[r2SCAN] trigonal RhAgCs2H6 (P-3m1) (remark: without LO-TO splitting): highest optical phonon frequency at Γ = 1825 cm-1
[SevenNet-0 (machine-learned potential)] GaV2C MAX phase, +3% biaxial strain parallel to (0001) (remark: without LO-TO splitting): highest optical phonon frequency at Γ = 526 cm-1
[r2SCAN] cubic WVNbTi (F-43m), +1.5% biaxial strain parallel to (001) (remark: without LO-TO splitting): highest optical phonon frequency at Γ = 234 cm-1
[SevenNet-0 (machine-learned potential)] Pb4SSe2Te (P2/m) (remark: without LO-TO splitting): highest optical phonon frequency at Γ = 151 cm-1
[MACE-MPA-0+D3(BJ) (machine-learned potential)] monoclinic antimony sulfide bromide (C2/m), at a pressure of 4 GPa (remark: without LO-TO splitting): highest optical phonon frequency at Γ = 331 cm-1
[PBEsol] hexagonal AuAgI2 (P63/mmc), lattice fixed to that of KAuI2 (remark: without LO-TO splitting): highest optical phonon frequency at Γ = 190 cm-1
[LDA] tetragonal cadmium selenogallate (P-42m), lattice fixed to that of ZnGa2Se4 (remark: without LO-TO splitting): highest optical phonon frequency at Γ = 278 cm-1 [observed: unstrained CdGa2Se4 (I-4): highest zone-centre phonon = 257 cm⁻¹ (single crystal, room-temperature Raman)]
[r2SCAN+D3(BJ)-ATM] cubic LiTCB (P-43m) (remark: without LO-TO splitting): highest optical phonon frequency at Γ = 2339 cm-1
[r2SCAN] triclinic ordered ZnSn0.75Ge0.25N2 (P1), at a pressure of 10 GPa (remark: without LO-TO splitting): highest optical phonon frequency at Γ = 756 cm-1
[r2SCAN] tetragonal AuKTe2 (P4/mbm), lattice fixed to that of KAuSe2 (remark: without LO-TO splitting): highest optical phonon frequency at Γ = 199 cm-1
[PBEsol] InSn (P4/mmm) (remark: without LO-TO splitting): highest optical phonon frequency at Γ = 96 cm-1
[vdW-DF] rhombohedral ScRbSe2 (R-3m) (remark: without LO-TO splitting): highest optical phonon frequency at Γ = 257 cm-1